Computed values

Crystal & Symmetry & Case & Functional & Remark & Top optical phonon [cm-1] & observed \\
\hline
Ni2AgAl & Fm-3m & - & PET-OMat-S (machine-learned potential) & without LO-TO splitting & 265 & - \\
GaSe & - & sheet, +1% biaxial strain in its plane & DFT-LDA & without LO-TO splitting & 312 & - \\
cubic Zr$_{2}$YNaO$_{6}$ & Fm-3m & - & GGA-PBE & without LO-TO splitting & 874 & - \\
wurtzite SiGe & P63mc & +2.4% biaxial strain in the (10-10) plane, other dimensions held & GGA-PBE & without LO-TO splitting & 383 & Si0.5Ge0.5 (diamond-type random alloy, Fd-3m): highest zone-centre phonon 490 cm⁻¹ (film, 300 K, Raman scattering) \\
BiSb3Se2Te4 & Imm2 & - & PET-MAD-S 1.6 (machine-learned potential) & without LO-TO splitting & 153 & - \\
Mg4GeSiO8 & P3m1 & - & GGA-PBEsol & without LO-TO splitting & 933 & - \\
Ge3Si7 & Cm & - & Tersoff (force field) & without LO-TO splitting & 524 & Ge3Si7 (alloy, Fd-3m): highest zone-centre phonon 499 cm⁻¹ (film, Raman) \\
monoclinic Co$_{6}$AsP & C2 & - & PET-OMat-S (machine-learned potential) & without LO-TO splitting & 391 & - \\
tetragonal Ru$_{4}$WNbTa$_{2}$ & P4mm & - & PET-MAD-S 1.6 (machine-learned potential) & without LO-TO splitting & 208 & - \\
cubic SnZn$_{2}$Hg & F-43m & - & PET-OMat-S (machine-learned potential) & without LO-TO splitting & 74 & - \\
tetragonal Zr$_{2}$Ag & I4/mmm & at the lattice parameters of CuZr$_{2}$ & DFT-LDA & without LO-TO splitting & 239 & - \\
antifluorite rubidium telluride & - & - & PBE+D2 & without LO-TO splitting & 106 & - \\
HfZrTiN3 & P3m1 & - & MACE-MPA-0 (machine-learned potential) & without LO-TO splitting & 509 & - \\
tetragonal ZnCdS$_{2}$ & P-4m2 & - & r²SCAN & without LO-TO splitting & 308 & - \\
rhombohedral AuNiMn$_{2}$Sb$_{2}$ & R3m & - & PET-OMat-S (machine-learned potential) & without LO-TO splitting & 223 & - \\
rhombohedral InS (indium monosulfide) & R3m & - & PBE+D3 & without LO-TO splitting & 291 & InS (Pnnm): highest zone-centre phonon 317.6 cm⁻¹ (single crystal, 300 K, Raman scattering) \\
orthorhombic Zn$_{2}$MgTe$_{3}$ & Imm2 & - & DFT-LDA & without LO-TO splitting & 268 & - \\
tetrataenite (NiFe) & - & - & EAM (force field) & without LO-TO splitting & 512 & - \\
trigonal AlB$_{2}$PAs$_{2}$ & P3m1 & - & MACE-MPA-0 (machine-learned potential) & without LO-TO splitting & 501 & - \\
tetragonal InSe (indium monoselenide) & I4/mcm & - & GGA-PBE & without LO-TO splitting & 220 & InSe (gamma (layered), R3m): highest zone-centre phonon 227 cm⁻¹ (Raman) \\
rhombohedral Sn$_{2}$SSe & R-3m & - & DFT-LDA & without LO-TO splitting & 184 & - \\
cubic Y$_{2}$Mg$_{3}$As$_{4}$ & P-43m & +1.5% (001) biaxial strain, out-of-plane dimension fixed & GGA-PBE & without LO-TO splitting & 297 & - \\
trigonal Sr$_{3}$GeSe & P3m1 & - & MACE-MPA-0 (machine-learned potential) & without LO-TO splitting & 180 & - \\
trigonal ScAl$_{2}$N$_{3}$ & P3m1 & - & r²SCAN & without LO-TO splitting & 832 & - \\
In2GaPSb2 & I-4m2 & +1% uniaxial strain along [001] & r²SCAN & without LO-TO splitting & 288 & - \\
hexagonal sodium antimonide & P6$_{3}$/mmc & - & PET-OMat-S (machine-learned potential) & without LO-TO splitting & 190 & - \\
rhombohedral AlTiLaScO$_{6}$ & R3 & - & SevenNet-l3i5 (machine-learned potential) & without LO-TO splitting & 659 & - \\
SrRu2ZrO6 & Fm-3m & - & SevenNet-0 (machine-learned potential) & without LO-TO splitting & 710 & - \\
CdCl$_{2}$ (cadmium chloride) & - & ultrathin sheet & PBEsol+D3 & without LO-TO splitting & 248 & - \\
rhombohedral NiRuHf$_{2}$Si$_{2}$ & R-3m & - & PET-OMat-S (machine-learned potential) & without LO-TO splitting & 287 & - \\
trigonal SnSi$_{5}$C$_{6}$ & P3m1 & under an applied pressure of 6 GPa & GGA-PBEsol & without LO-TO splitting & 964 & - \\
monoclinic BaSeS & Cc & - & r²SCAN & without LO-TO splitting & 357 & - \\